Within r²SCAN, ZrTi7N4 (space group Amm2) is found to have a volume of 13 Å³/atom.

HfNbO4 (space group P21/c) was studied in SevenNet-0 (machine-learned potential), where its shear modulus (Hill average) equals 61.51 GPa, its Young's modulus (Hill average) equals 167.7 GPa, its Poisson's ratio (Hill average) equals 0.363, its longitudinal speed of sound in a polycrystal equals 6.216 km/s, its transverse speed of sound in a polycrystal equals 2.885 km/s and its elastic Debye temperature equals 416.1 K.

Within LDA, HfTiZr2O8 (space group P-42m) (-1% uniaxial strain along [001]) is found to have a calculated band gap of 3.4 eV.

AlInN<sub>2</sub>Sn<sub>4</sub> (space group #187) was studied in GGA-PBEsol, where its density of states within about 0.2 eV of the Fermi level equals 0.392 states/eV per atom.

Within GGA-PBEsol, scheelite-type GeO<sub>4</sub>Zr (+1.2% biaxial strain in the (110) plane) is found to have a volume of 11 Å³/atom. Experiment gives unstrained GeO4Zr (I41/a) a volume of 10.41 Å³/atom (diffraction).

ordered GaTe<sub>0.5</sub>Se<sub>0.5</sub> (space group #160) was studied in PBE0, where its calculated band gap equals 1.4 eV. Experiment gives GaTe0.5Se0.5 (alloy, monoclinic, C2/m) a band gap of 1.8 eV (nanostructure, photoluminescence).

CaO<sub>2</sub>Zn (space group #115) (-1.5% biaxial strain in the (001) plane) was studied in rigid-ion Morse (force field) (remark: doubtful: it relaxed to a cell whose proportions differ from the given one's by over 8%), where its energy relative to the unstrained cell equals 4.694 meV/atom and its mean in-plane stress, positive in tension equals -3.664 GPa.

A 2D sheet of SnTaTe<sub>4</sub> was studied in GGA-PBE, where its formation energy equals -0.2 eV/atom.

N<sub>2</sub>NaTa (space group #166) (+3% biaxial strain in the (0001) plane) was studied in PET-OMat-S+D3(BJ) (machine-learned potential), where its energy relative to the unstrained cell equals 30.88 meV/atom and its mean in-plane stress, positive in tension equals 13.36 GPa.

antiperovskite Mn3ZnC (space group Pm-3m) (spins ferromagnetic) was studied in AM05, where its magnetic moment equals 1.3 μB/atom. In experiments on Mn3ZnC (perovskite, Pm-3m), the saturation moment per atom is 0.948 μB (printed per Mn atom).

Fe<sub>3</sub>Mn<sub>3</sub>ScSn<sub>6</sub> (space group #183) (+1.5% biaxial strain in the (0001) plane, other dimensions held) was studied in SevenNet-0 (machine-learned potential), where its energy relative to the unstrained cell equals 4.809 meV/atom and its mean in-plane stress, positive in tension equals 2.760 GPa.

Within PET-OMAD-S (machine-learned potential), Mn3Ir (space group P63/mmc) (+1.6% biaxial strain in the (10-10) plane) is found to have an energy relative to the unstrained cell of 9.486 meV/atom and a mean in-plane stress, positive in tension of 8.231 GPa.

Within HSE06@PBE, K<sub>3</sub>NbO<sub>8</sub> (space group #121) is found to have a calculated band gap of 5.1 eV.

Within rSCAN, AlNb<sub>6</sub>Sb (space group #200) is found to have a formation energy of -0.3 eV/atom.

Within GGA-PBE, ordered Ta<sub>0.5</sub>Nb<sub>0.5</sub>C (space group #166) (-2.25% uniaxial strain along [1-100]) is found to have a density of states within about 0.2 eV of the Fermi level of 0.340 states/eV per atom, a mean Fermi velocity of 7.366 10⁵ m/s, an energy relative to the unstrained cell of 8.814 meV/atom and a uniaxial stress, positive in tension of -11.18 GPa.

Within SevenNet-0 (machine-learned potential), TaMoN2 (space group P-6m2) (remark: doubtful: it relaxed to a cell whose proportions differ from the given one's by over 8%) is found to have an elastic constant C44 of 71.18 GPa.

Al<sub>2</sub>AsGa<sub>6</sub>P<sub>7</sub> (space group #156) was studied in PBEsol+D3(BJ), where its calculated smallest direct gap equals 1.280 eV.

Al<sub>2</sub>GaInO<sub>6</sub> (space group #8) was studied in GGA-PBEsol, where its electron effective mass equals 0.30 m_e.

C<sub>3</sub>Si<sub>5</sub> (space group #215) was studied in PET-OMat-S (machine-learned potential), where its lowest optical phonon at the zone centre (negative if imaginary) equals 260.9 cm⁻¹.

Within GGA-PBEsol, Ga<sub>2</sub>InO<sub>6</sub>Y (space group #146) is found to have a hole mass (harmonic mean over directions) of 1.928 m_e.

ordered Ga<sub>0.5</sub>Al<sub>0.5</sub>Sb (space group #156) was studied in GGA-PBE, where its volume equals 30 Å³/atom.

Within GGA-PBE, C<sub>7</sub>Si<sub>6</sub>Sn (space group #160) (+2% biaxial strain in the (11-20) plane) is found to have an electron effective mass of 0.43 m_e.

Within PET-OMat-S (machine-learned potential), ordered Mg<sub>0.5</sub>Cd<sub>0.5</sub>Te (space group #160) (-2% biaxial strain in the (0001) plane) is found to have a volume of 35 Å³/atom.

Within SCAN, Se<sub>4</sub>SnTi (space group #65) (remark: doubtful: it includes the strain energy of another functional's geometry) is found to have a formation energy of -0.6 eV/atom.

Within r2SCAN0+D4, LaLuAl2O6 (space group I-42m) (+2% uniaxial strain along [110]) is found to have a calculated band gap of 6.5 eV.

Within EAM (force field), L12 AuCu3 (space group Pm-3m) (remark: without LO-TO splitting) is found to have a highest zone-center phonon of 223 cm-1.

Within MACE-MPA-0 (machine-learned potential), TaW2N3 (space group P-62c) is found to have a formation energy of -0.5 eV/atom.

AlCu<sub>2</sub>Ni (space group #225) was studied in optB88-vdW, where its density of states within about 0.2 eV of the Fermi level equals 0.413 states/eV per atom and its mean Fermi velocity equals 7.992 10⁵ m/s.

SnZnS2 (space group P4/mmm) was studied in GGA-PBE, where its volume equals 19 Å³/atom.

Within r²SCAN, ordered Ge<sub>0.5</sub>Si<sub>0.5</sub>O<sub>2</sub> (space group #4) is found to have a lattice constant a of 4.951 Å, a lattice constant b of 8.370 Å, a lattice constant c of 5.095 Å, a density of 2.962 g/cm³, a mean distance to the nearest neighbour of 1.632 Å and a β of the conventional cell of 119.0 °.

Co<sub>2</sub>Fe<sub>3</sub>Ni (space group #65) (-1.5% uniaxial strain along [100]) was studied in GGA-PBEsol, where its magnetic moment equals 2.0 μB/atom.

ordered Cd<sub>0.25</sub>Zn<sub>0.75</sub>O (space group #156) was studied in GGA-PBE, where its volume equals 13 Å³/atom.